Calculated properties

tetragonal KAlSe2 (#122); RPA@r²SCAN; formation energy from the elements -1.34 eV per atom
W2Ti4C5Si (P3m1), on the lattice of W2Mo4C5Si; DFT (PBEsol); mean density of states in a window of roughly ±0.4 eV centred on EF 0.538 states/eV per atom
rhombohedral MgZnIn4O8 (#160); DD-r²SCANH; calculated E_gap 3.86 eV
PtAgCuAl (P42/mmc); optPBE-vdW; mean atomic volume 15.0 A^3/atom
tetragonal Co4Al3Ge (#123), -1% biaxial strain parallel to (001); DFT (PBEsol); lowest q = 0 optical phonon frequency ν_opt (minus sign if imaginary) 108.6 cm^-1
Y6P3Te2S (C2/m); DFT (r2SCAN); average distance between Te and its 6 nearest neighbours 3.083 angstrom; average distance between S and its 6 nearest neighbours 2.956 angstrom
ZrTiAg (P4/nmm); DFT (PBEsol); lowest q = 0 optical phonon frequency ν_opt (minus sign if imaginary) 78.58 cm^-1; basal-plane resistivity due to electron-phonon scattering at 300 K 27.39 μΩ cm; ρc (phonon-limited, 300 K) 33.75 μΩ cm; dimensionless electron–phonon coupling λel-ph 0.425; 300 K electron mean free path 5.330 nm
tetragonal Rb2HfIBr5 (#107), +2.25% shear, axes [110] and [001]; DFT (PBEsol); energy difference ΔE with respect to the unstrained lattice 0.430 meV/atom; shear stress 0.177 GPa
monoclinic ordered Mo0.75W0.25O3 (#8), -2.4% biaxial strain parallel to (001); DFT (r2SCAN); mean atomic volume 13.9 A^3/atom
rock salt GaTe; HISS; mean density of states in a window of roughly ±0.2 eV centred on EF 0.368 states/eV per atom; mean magnitude of the group velocity on the Fermi surface 12.16 10⁵ m/s
monoclinic CaGeP2O8 (#12); DFT (r2SCAN); mean atomic volume 11.5 A^3/atom [expt.: CaGeP2O8 (C2/c): volume = 11.48 Å³/atom (293 K, diffraction)]
ScCu2Ga3 (P6/mmm); MS-B86bl; mean atomic volume 15.6 A^3/atom
Y3Ru2Ag (P4/mmm); DFT (r2SCAN); unit-cell edge length a 3.422 angstrom; cell length c 10.77 angstrom; volumetric mass density 7.591 g/cm³; avg. NN distance rNN 2.954 angstrom; average distance between Ag and its 14 nearest neighbours 3.308 angstrom
tetragonal AgMg2BO4 (#121); HSE12; CBM effective mass 0.38 mₑ
PdNiP (P-62m); DFT (PBEsol); mean atomic volume 12.2 A^3/atom
CsAuTeSe2 (C2/c); DFT (PBEsol); harmonic average of the effective mass of holes over crystal directions 0.419 mₑ; Hill-averaged shear modulus GH 8.10 GPa; modulus of elasticity (Hill average) 21.03 GPa; Poisson's ratio (Voigt–Reuss–Hill average) 0.299; longitudinal wave speed cL in a polycrystal 2.095 km s⁻¹; S-wave velocity of the polycrystalline material 1.123 km s⁻¹